Q: What does DFT-HSE06 give for BaSnS3 [#62]?
A: The V/N is 24.7 A^3/atom.

Task: estimate the r2SCAN+U result for GaCrF6 [#148].
Answer: V/N 11.6 A^3/atom

Q: What does r2SCAN+rVV10 give for MgI2·2H2O [C2/m]?
A: The V/N is 17.2 A^3/atom.

Task: estimate the r2SCAN+rVV10 result for Hg2CdTe3 [#9].
Answer: V/N 34.7 A^3/atom

Task: estimate the DFT-r2SCAN result for V4Mn3Os [#47].
Answer: V/N 13.5 A^3/atom

Task: estimate the r2SCAN+rVV10 result for calcium hydroxide-II.
Answer: V/N 9.3 A^3/atom
Experiment gives Ca(OH)2 (P-3m1) a volume of 11.04 Å³/atom (diffraction).

Q: What does DFT-r2SCAN give for strontium tellurite [#14]?
A: The V/N is 17.2 A^3/atom.
When SrTeO3 (C2) is measured, the volume is 17.89 Å³/atom (295 K, diffraction).

Q: What does vdW-DF3-opt2 give for LaBiOSe2 [P4/nmm]?
A: The V/N is 25.0 A^3/atom.

Task: estimate the DFT-r2SCAN result for ZrAgZn [#194].
Answer: V/N 17.6 A^3/atom

Task: estimate the DFT-r2SCAN result for lithium scandate [#129].
Answer: V/N 10.4 A^3/atom

Task: estimate the DFT-r2SCAN result for LiMgNiIn [#216].
Answer: V/N 15.6 A^3/atom

Q: What does DFT-r2SCAN give for Hf2Ge [#140]?
A: The V/N is 19.2 A^3/atom.